DFT results

compound; symmetry; functional; volume per atom [Å³ per atom]; experiment
Ti₅Si₃B; P6₃/mcm; r2SCAN; 13.9; -
Ba₂Se₇O₁₆; P1; r2SCAN; 18.3; -
BiSbC₃H₆Te₂Cl₂; Pm; rev-vdW-DF2; 18.4; -
NaNO; P21/c; r²SCAN+rVV10; 11.3; -
α-CF₄; -; rev-vdW-DF2; 13.6; volume = 13.28 Å³/atom (diffraction)
mercury thallium arsenide Hg₂TlAs₂; R3̄m; rev-vdW-DF2; 26.7; -
TlAlSiO₄; Pnma; r2SCAN; 15.1; TlAlSiO4 (P21/c): volume = 15.04 Å³/atom (diffraction)
NiPtS₂Br₂; P3̄m1; r²SCAN+rVV10; 21.2; -
scandium indium selenide ScInSe₃; R3m; HSE06; 27.8; -
sodium scandium titanium oxide NaScTi₂O₆; R3̄; r2SCAN; 13.2; -
scandium technetium hydride Sc₂TcH₆; Fm3̄m; r2SCAN; 8.4; -
cubic Cu₂O(SeO₃); -; r²SCAN+U; 12.8; -